Ru5CoAl6 (space group Cmmm, No. 65); PBEsol; atomic volume 12.9 Å³/atom
Mo2VSi2 (space group P4/mbm, No. 127), (001) in-plane biaxial strain of -1.2%; r2SCAN; atomic volume 13.7 Å³/atom
Ir7In (space group Fm-3m); HSE06; atomic volume 14.5 Å³/atom
U2Nb (space group P6/mmm); LAK; atomic volume 20.1 Å³/atom
MnSnSb2O8 (space group Cmmm, No. 65); HSE06 (remark: not the ground state); atomic volume 11.8 Å³/atom
Y5Ge3 (space group P63/mcm, No. 193); PBEsol; atomic volume 24.3 Å³/atom
BaP2O6 (space group C2/c, No. 15); r2SCAN; atomic volume 12.8 Å³/atom [expt.: BaP2O6 (P212121): volume = 14.08 Å³/atom (diffraction)]
BaIrPb (space group P4/nmm, No. 129), external pressure of 4 GPa; PBEsol; atomic volume 26.2 Å³/atom
Cs2LiNF6 (space group Fm-3m, No. 225); r2SCANh; atomic volume 14.9 Å³/atom
Ta3As4 (space group I4/mmm, No. 139); MACE-MPA-0 (machine-learned potential); atomic volume 17.0 Å³/atom
Cr4Zn2CAs (space group P-3m1, No. 164); HSE06 (remark: doubtful); atomic volume 15.0 Å³/atom
Ti4NiRh (space group P4/mmm, No. 123); PBEsol; atomic volume 14.5 Å³/atom